Computed values

DFT-PBEsol predicts that EuGeN2 (P3m1) has a net spin moment of 1.68 Bohr magnetons per atom.

rSCAN predicts that theophrastite (H2NiO2) (at p = 0.5 GPa) has a net spin moment of 0.40 Bohr magnetons per atom.

DFT (LDA) gives W2MoReSe8 (P3m1) a net spin moment of 0.00 Bohr magnetons per atom.

DFT-PBEsol predicts that CoAg (P-6m2) (spins alternating (0001) planes) has a net spin moment of 0.00 Bohr magnetons per atom.

DFT-PBE predicts that CoAg2Al5 (P-3m1) (-0.8% uniaxial strain parallel to [0001]) has a net spin moment of 0.08 Bohr magnetons per atom.

DFT-r2SCAN predicts that MnO2 (P42nm) (+0.5% uniaxial strain parallel to [110]) has a net spin moment of 0.00 Bohr magnetons per atom.

DFT-r2SCAN gives KNaNiF4 (Fmm2) (-2% (110) biaxial strain) a net spin moment of 0.00 Bohr magnetons per atom.

DFT-PBE predicts that Ti3Co3GeSi2 (P-62m) (+2% uniaxial strain along [1-100], other dimensions held) has a net spin moment of 0.04 Bohr magnetons per atom.

DFT-PBE gives Y10NiCd3 (P63/mmc) a net spin moment of 0.00 Bohr magnetons per atom.

PBE+U gives Ni3TlO4 (I4/m) a net spin moment of 0.00 Bohr magnetons per atom.

RPBE gives MnFeAuAl (F-43m) (same cell size and shape as MnFeNiAl) a net spin moment of 1.19 Bohr magnetons per atom.

DFT-PBE predicts that ZrFePd (Imma) has a net spin moment of 0.51 Bohr magnetons per atom.

DFT-r2SCAN gives FeCl2 (R-3m) a net spin moment of 1.33 Bohr magnetons per atom. Experiment gives FeCl2 (R-3m) a saturation moment per atom of 1.467 μB (single crystal, in a saturating field, 4.2 K, saturation magnetisation above the metamagnetic transition).

DFT-r2SCAN gives GdOF (R-3m) a net spin moment of 2.33 Bohr magnetons per atom.

DFT-PBE predicts that MnAl2TiO6 (R3) (same cell size and shape as MnNi2TiO6) has a net spin moment of 0.50 Bohr magnetons per atom.

DFT-PBE gives WMn (Cmmm) a net spin moment of 0.66 Bohr magnetons per atom.

DFT-PBEsol gives Ni2Cu2N (P4/mmm) a net spin moment of 0.06 Bohr magnetons per atom.

WC predicts that EuSi2 (P4132) has a net spin moment of 2.32 Bohr magnetons per atom.

DFT-PBEsol predicts that Sr2RuNbO6 (I4/m) has a net spin moment of 0.09 Bohr magnetons per atom.

DFT-PBE gives PbCrSi (C2) a net spin moment of 0.76 Bohr magnetons per atom.

DFT-PBEsol predicts that Ni2SiO4 spinel has a net spin moment of 0.57 Bohr magnetons per atom.

DFT-PBE gives Be12Mn (I4/mmm) (on the lattice of Be12Ti) a net spin moment of 0.12 Bohr magnetons per atom.

DFT-PBE predicts that LaRuFe2O6 (R3) (remark: doubtful) has a net spin moment of 0.10 Bohr magnetons per atom.

DFT-PBE predicts that MgMnO2 (R3m) has a net spin moment of 1.25 Bohr magnetons per atom.